Simulation summary

At the r2SCAN+rVV10 level, HgBeTe2 (P-42c) shows an energy of formation of -0.28 eV/atom.

At the r2SCAN+rVV10 level, Rb6PtTe2 (Immm) shows an energy of formation of -0.77 eV/atom.

At the DFT (r2SCAN) level, CuBS2 (Pmc21) shows a density of 4.07 g/cm³ and a cohesive energy of 4.40 eV/atom.

At the DFT (r2SCAN) level, Bi3PtGe2O11 (Pc) shows a volume of 11.7 Å³/atom.

According to DFT (r2SCAN), Pt2ZnAl2Si (P-4m2) has a computed band gap of 0.00 eV.

At the DFT (r2SCAN) level, Zr3Ta6C8 (P-31m) shows a bulk modulus of 260 GPa.

At the r2SCAN+rVV10 level, Ta4SeS7 (P-3m1) shows a density of 7.17 g/cm³, an energy above competing phases of 3 meV/atom, a cohesive energy of 5.98 eV/atom and a states at Fermi level of 0.49 per eV per atom.

At the r2SCAN+U+rVV10 level, Cu3Si4O10(OH)2 (C2/c) shows a barrier to sliding of 3.58 meV/Å² and a barrier to sliding, at the harder gap if there are two of 3.58 meV/Å².

At the DFT (r2SCAN) level, the neutral v_O defect in Ta12MoO33 (C2) (O-rich growth conditions) shows a defect formation energy of 4.99 eV.

According to r2SCAN+rVV10, Tl4In3AlS8 (Cc) has a net moment of 0.00 μB/atom.

At the r2SCAN+rVV10 level, La5As4Se (Immm) shows a shear modulus of 44 GPa and a Young's modulus of 110 GPa.

According to DD-RSH-CAM with spin-orbit coupling, Hg2SnSiP4 (I-4) has a computed band gap of 1.10 eV.

According to r2SCAN+rVV10, Pb2Mn5O12 (P-1) has a net moment of 0.00 μB/atom.

At the r2SCAN+rVV10 level, RaAgBiTe3 (Cmcm) shows a net moment of 0.00 μB/atom.

At the DFT (r2SCAN) level, AlSiCN (Pmm2) shows a density of 3.24 g/cm³, an energy above competing phases of 29 meV/atom and a cohesive energy of 6.10 eV/atom.

According to r2SCAN+rVV10, CsThIr4Si4 (P4/mmm) has a density of 10.15 g/cm³, an energy above competing phases of 110 meV/atom, a cohesive energy of 6.44 eV/atom and a states at Fermi level of 0.50 per eV per atom.

At the DFT (r2SCAN) level, Ca2Ru3O8 (R3m) shows a shear modulus of 49 GPa and a Young's modulus of 131 GPa.

At the hybrid DFT (HSE06) level, SrPo (Fm-3m) shows an energy of formation of -1.72 eV/atom.

At the G0W0@r2SCAN level, Al2(CO3)3 (P63/m) shows a computed band gap by G0W0 of 9.64 eV.

At the r2SCAN+U level, MgV2O5 (Cmcm) shows a volume of 12.6 Å³/atom.

According to DFT (r2SCAN), Os3Ir (P63/mmc) has a shear modulus of 249 GPa and a Young's modulus of 625 GPa.

According to DFT (r2SCAN), Mn4NiBi3 (P2/m) has a volume of 22.8 Å³/atom.

At the DFT (r2SCAN) level, a (10-11)-oriented surface of AlRhF6 (R32) shows an adsorption energy of CO by the try's functional of -2.44 eV and a length of the adsorbed CO's bond of 1.126 Å.

At the DFT (r2SCAN) level, Tl2NbV5O16 (P21/m) shows an energy of formation of -2.38 eV/atom.

At the DFT (r2SCAN) level, Ba4LaIn2HfO10 (P4/mmm) (no spin) shows an energy of formation of -2.88 eV/atom.

According to DFT (r2SCAN), CsPd15S2 (P-3) has a bulk modulus of 74 GPa.

According to DFT (PBEsol), Pu4Tc7Ge6 (Im-3m) has a density of 12.41 g/cm³ and a states at Fermi level of 0.79 per eV per atom.

At the r2SCAN+rVV10 level, Na2In2SiSe6 (Cc) shows an energy of formation of -0.89 eV/atom.

At the DFT (r2SCAN) level, Th2Co3Ga (P63/mmc) shows a bulk modulus of 104 GPa.

According to G0W0 with spin-orbit coupling, RbBiS2 (R-3m) has a computed band gap of 1.73 eV. In experiments on it, the band gap is 1.36 eV (300 K, thermal gap).

According to r2SCAN+rVV10, GeSi5 (C2) has a density of 2.66 g/cm³, an energy above competing phases of 84 meV/atom and a cohesive energy of 4.61 eV/atom.

According to DFT (r2SCAN), Ge11As9 (Pnnm) has a volume of 38.0 Å³/atom.